- V2MnFeRu4 (I4/mmm): DFT-PBEsol bulk modulus K 257 GPa
- Nb4CuAgAl6 (C2/m): DFT-PBEsol calculated energy band gap 0.00 eV
- Ba2CuO3 (Immm): DFT-PBEsol (remark: without LO-TO splitting) highest-frequency Γ mode without LO–TO splitting 471 cm⁻¹
- PdAg2Sn4 (R-3m): SevenNet-0 (machine-learned potential) modulus of rigidity (Hill average) 8.85 GPa, VRH Young's modulus 25.35 GPa, C11 67.49 GPa, C12 57.06 GPa, C13 56.73 GPa, C33 79.38 GPa
- beta-ZrSi (Cmcm): SOGGA E_form -1.09 eV atom⁻¹; vs observed: ZrSi (phase not stated): formation enthalpy -155 kJ/mol (298 K)
- BaV2PdO8 (P-3), +1% biaxial strain in the (11-20) plane: DFT-HSE06 calculated energy band gap 3.33 eV
- TiIrAgCu (F-43m): DFT-PBEsol volume per atom 14.3 Å^3/atom
- SrMgZnGa2 (I-4m2), at 1 GPa: optB88-vdW volume per atom 21.7 Å^3/atom
- HfSnPtSe3S3 (P1): vdW-DF E_form -0.77 eV atom⁻¹
- In3AsS3 (Cm): MACE-MPA-0+D3(BJ) (machine-learned potential) (remark: without LO-TO splitting) highest-frequency Γ mode without LO–TO splitting 332 cm⁻¹
- Fe3Al2Si (P4/mmm): DFT-PBEsol (remark: doubtful: it relaxed to a cell whose proportions differ from the given one's by over 8%) C13 146.2 GPa, C33 328.6 GPa, C44 156.0 GPa, largest atomic spin magnetic moment 0.635 μ_B, Poisson's ratio (Voigt–Reuss–Hill average) 0.250, longitudinal sound velocity v_l (polycrystalline) 7.803 km/s
- B2NSb (I-42d): DFT-PBEsol E_form 0.30 eV atom⁻¹
- ZrTaV10 (C2/m): DFT-PBEsol volume per atom 14.1 Å^3/atom
- Zr3FeO (Pm-3m): AM05+SOC (remark: not the ground state) total magnetic moment per atom 0.48 μ_B/atom
- Sr2Zn3O5 (Immm): DFT (LDA) calculated direct band gap 1.182 eV
- SbAsO4 (I4_1/a): DFT-PBEsol volume per atom 12.1 Å^3/atom; vs observed: SbAsO4 (P21/m): volume 14.65 Å³/atom (diffraction)
- Rb2PdS2 (Immm): DFT (LDA) volume per atom 24.6 Å^3/atom
- CaZn2Al2 (P4/mmm): optPBE-vdW lowest ω_opt(Γ) (< 0 if imaginary) 122.0 cm⁻¹
- YAlF6 (Fm-3m): DFT-PBEsol volume per atom 15.7 Å^3/atom
- La4Au3Ge (Pmm2): optB88-vdW calculated energy band gap 0.00 eV
- orthorhombic Sb2Se3, -3% biaxial strain in the (100) plane, other dimensions held: r2SCAN+D4 calculated direct band gap 1.067 eV; vs observed: unstrained Sb2Se3 (Pnma): smallest direct gap 1.22 eV
- ordered Cd0.5Zn0.5Au (P4/mmm): rMS-RPBEl calculated energy band gap 0.00 eV
- ordered Hf1.5Zr0.5Al (P-3m1): v2-sregTM electronic DOS in a window of about ±0.2 eV centered on the Fermi energy 0.885 states/eV per atom
- Ba2RuInO6 (Fm-3m), +1.5% biaxial strain in the (111) plane, other dimensions held: DFT-r2SCAN (remark: not the ground state) calculated energy band gap 1.12 eV
- CsRb2At3 (P-3m1): DFT (LDA) (remark: without LO-TO splitting) highest-frequency Γ mode without LO–TO splitting 90 cm⁻¹
- ordered CdSiP0.5Sb0.5As (C2): DFT (LDA) volume per atom 23.6 Å^3/atom
- ScCu2GaO4 (P-3m1): DFT-PBEsol static dielectric constant 12.0
- BaInGaTe4 (P-42m): DFT-r2SCAN lowest ω_opt(Γ) (< 0 if imaginary) 31.80 cm⁻¹
- GeSi6C (P3m1): GFN1-xTB (tight binding) volume per atom 19.5 Å^3/atom
- CuSbTe (C2/c): PET-OMat-S (machine-learned potential) lowest ω_opt(Γ) (< 0 if imaginary) 32.19 cm⁻¹
- LiAgZnBr4 (I-4): DFT (LDA) volume per atom 25.4 Å^3/atom
- BeMg3Te3S (Cm): DFT-r2SCAN volume per atom 27.9 Å^3/atom